Simulation summary

MgBeAl4Si2N8 (space group Pm)
functional: r2SCAN meta-GGA
cell volume per atom: 9.9 Å³ per atom

Ga<sub>2</sub>AgKO<sub>4</sub> (space group Pc)
functional: HSE06 hybrid DFT
cell volume per atom: 14.7 Å³ per atom

C15 Co<sub>2</sub>Y
functional: r2SCAN meta-GGA
cell volume per atom: 15.4 Å³ per atom
measured: volume = 15.65 Å³/atom (diffraction)

ilmenite-type magnesium metastannate, spin-unpolarized
functional: HSE06 hybrid DFT
cell volume per atom: 11.2 Å³ per atom

Co<sub>21</sub>La<sub>5</sub>B<sub>3</sub> (space group Cm)
functional: r2SCAN meta-GGA
cell volume per atom: 13.7 Å³ per atom

copper metagermanate (space group C2/m)
functional: r2SCAN+U+rVV10
cell volume per atom: 12.3 Å³ per atom
measured: CuGeO3 (Pmma): volume = 11.98 Å³/atom (diffraction)

FeMn<sub>2</sub>NiMg<sub>4</sub>O<sub>8</sub> (space group I4/mmm)
functional: r2SCAN+U
cell volume per atom: 9.9 Å³ per atom

cotunnite-type calcium difluoride
functional: r2SCAN meta-GGA
cell volume per atom: 12.3 Å³ per atom
measured: CaF2 (Fm-3m): volume = 13.59 Å³/atom (298 K, diffraction)

Pt<sub>4</sub>Si (space group Cmmm)
functional: DFT-LDA
cell volume per atom: 14.9 Å³ per atom

ullmannite-type IrBiSe
functional: r2SCAN+rVV10
cell volume per atom: 21.0 Å³ per atom

CdCaSrF<sub>6</sub> (space group P-6)
functional: r2SCAN meta-GGA
cell volume per atom: 12.7 Å³ per atom

Ti<sub>3</sub>Y<sub>2</sub>Ca<sub>3</sub>O<sub>12</sub> (space group Ia-3d)
functional: r2SCAN meta-GGA
cell volume per atom: 13.6 Å³ per atom

ordered In<sub>0.75</sub>Al<sub>0.25</sub>Sb (space group P-43m)
functional: r2SCAN+rVV10
cell volume per atom: 33.2 Å³ per atom

Mg<sub>4</sub>CuO<sub>5</sub> (space group I4/m)
functional: r2SCAN+U
cell volume per atom: 9.4 Å³ per atom

Hf<sub>9</sub>Si<sub>8</sub>N<sub>16</sub> (space group C2/m), spin-unpolarized
functional: r2SCAN meta-GGA
cell volume per atom: 12.5 Å³ per atom

Ga<sub>5</sub>Ni<sub>4</sub>Co<sub>3</sub> (space group P-3m1)
functional: r2SCAN meta-GGA
cell volume per atom: 11.8 Å³ per atom

PtSr<sub>2</sub>O<sub>4</sub> (space group P-62m)
functional: r2SCAN meta-GGA
cell volume per atom: 13.8 Å³ per atom

Sc<sub>3</sub>CuO<sub>6</sub> (space group Ibca)
functional: r2SCAN meta-GGA
cell volume per atom: 11.6 Å³ per atom

TiHf<sub>23</sub>O<sub>24</sub>N<sub>16</sub> (space group Pmm2)
functional: r2SCANh
cell volume per atom: 13.8 Å³ per atom

Al<sub>6</sub>Os<sub>2</sub>Ni<sub>3</sub> (space group Immm)
functional: r2SCAN meta-GGA
cell volume per atom: 13.3 Å³ per atom

CoScSi<sub>2</sub> (space group Cmcm)
functional: r2SCAN meta-GGA
cell volume per atom: 14.8 Å³ per atom

LaB<sub>3</sub>N<sub>4</sub> (space group P-62c)
functional: r2SCAN+rVV10
cell volume per atom: 9.1 Å³ per atom

sodium bismuth disulfide (space group Fd-3m)
functional: r2SCAN+rVV10
cell volume per atom: 23.4 Å³ per atom

IrCaSi (space group Pnma)
functional: r2SCAN meta-GGA
cell volume per atom: 17.8 Å³ per atom

Cr<sub>8</sub>GaTe<sub>16</sub> (space group P-3m1)
functional: r2SCAN+rVV10
cell volume per atom: 26.1 Å³ per atom

LiLa7Ta7IO32 (space group P1)
functional: r2SCANh
cell volume per atom: 13.5 Å³ per atom

W<sub>35</sub>C<sub>36</sub> (space group Cm)
functional: r2SCAN meta-GGA
cell volume per atom: 10.5 Å³ per atom

Hg<sub>9</sub>Rh<sub>12</sub>Ru<sub>3</sub>Pr<sub>4</sub>B<sub>8</sub> (space group P6mm)
functional: r2SCAN meta-GGA
cell volume per atom: 16.7 Å³ per atom

Ti<sub>4</sub>Sc<sub>5</sub>N<sub>7</sub> (space group C2/m)
functional: DFT-LDA
cell volume per atom: 11.4 Å³ per atom

W<sub>2</sub>TiN<sub>4</sub> (space group Pnnm)
functional: r2SCAN meta-GGA
cell volume per atom: 10.5 Å³ per atom

Fe<sub>3</sub>Mn<sub>3</sub>Zr<sub>4</sub>Si<sub>2</sub> (space group P-6m2)
functional: r2SCAN meta-GGA
cell volume per atom: 15.1 Å³ per atom

MoTeO6 (space group P21/c)
functional: r2SCAN+U
cell volume per atom: 12.2 Å³ per atom